First-principles data

TlCaSeCl [R3m] by r2SCAN+rVV10 => atomic volume 29 Å^3/atom
BaFeO3 [Cmcm] by r2SCAN+U => atomic volume 13 Å^3/atom; vs experiment: BaFeO3 (R3m): volume = 13.08 Å³/atom (293 K, diffraction)
Li3ZrV2Se6 [C2/m] by DFT-r2SCAN => atomic volume 19 Å^3/atom
Rb2PbPaSe4 [P2/m] by r2SCAN+rVV10 => atomic volume 32 Å^3/atom
CdRu2O6 [P-31m] by DFT-r2SCAN => atomic volume 12 Å^3/atom
SrPd9Ge3 [C2/m] by DFT-r2SCAN => atomic volume 16 Å^3/atom
SrAuSi [P-6m2] by DFT-r2SCAN => atomic volume 25 Å^3/atom
TaMoB [Cmcm] by DFT-r2SCAN => atomic volume 13 Å^3/atom
Li2AgPtCl8 [P-1] by DFT-r2SCAN => atomic volume 24 Å^3/atom
ScHfSn4 [Amm2] by DFT-r2SCAN => atomic volume 23 Å^3/atom
Ta6Nb5Sb [Immm] by DFT-r2SCAN => atomic volume 18 Å^3/atom
SrTa2O6 (strontium metatantalate) [P-31m] by DFT-r2SCAN => atomic volume 14 Å^3/atom; vs experiment: SrTa2O6 (Pnma): volume = 13.12 Å³/atom (diffraction)
CoNiPd2As2 [Ibam] by DFT-r2SCAN => atomic volume 14 Å^3/atom
Cs2MnSnS4 [Fddd] by r2SCAN+rVV10 => atomic volume 32 Å^3/atom
AuSnNb2S4 [P-3m1] by DFT-r2SCAN => atomic volume 20 Å^3/atom
La4Mg3In [R-3m] by DFT-r2SCAN => atomic volume 31 Å^3/atom
AgHg2InTe4 [I-42m] by r2SCAN+rVV10 => atomic volume 34 Å^3/atom
Cs2CuMnCl6 [P4/nmm] by r2SCAN+U+rVV10 => atomic volume 26 Å^3/atom
Sr3NpO6 [R-3] by DFT-r2SCAN => atomic volume 17 Å^3/atom
Tl2AgGeBr5 [Cmc2_1] by r2SCAN+rVV10 => atomic volume 30 Å^3/atom
ordered In0.25Ga0.75Se [P6_3mc] by r2SCAN+rVV10 => atomic volume 26 Å^3/atom
LaPdAg2In4 [R-3m] by DFT-r2SCAN => atomic volume 22 Å^3/atom
Ca3Au4Zn2In2 [P-3m1] by DFT-r2SCAN => atomic volume 23 Å^3/atom
Ba3Pt4Sn4 [I-43m] by DFT-r2SCAN => atomic volume 27 Å^3/atom
ScHf2Al3 [Imma] by DFT-r2SCAN => atomic volume 19 Å^3/atom
NaY(SeO3)2 [Pna2_1] by DFT-r2SCAN => atomic volume 15 Å^3/atom; vs experiment: volume = 14.68 Å³/atom (diffraction)
AlCr3O6 [P-3m1] by r2SCAN+U => atomic volume 10 Å^3/atom
Hf4NiGe4 [C2/m] by DFT-r2SCAN => atomic volume 17 Å^3/atom
Zr8Rh3Ag [P4/mmm] by DFT-r2SCAN => atomic volume 20 Å^3/atom
PuS2 (plutonium disulfide) [P4/nmm] by DFT-r2SCAN => atomic volume 21 Å^3/atom
PtSiAs [Pbca] by DFT-r2SCAN => atomic volume 17 Å^3/atom
BaFe(PO4)F2 [P2_1/c] by r2SCAN+U => atomic volume 13 Å^3/atom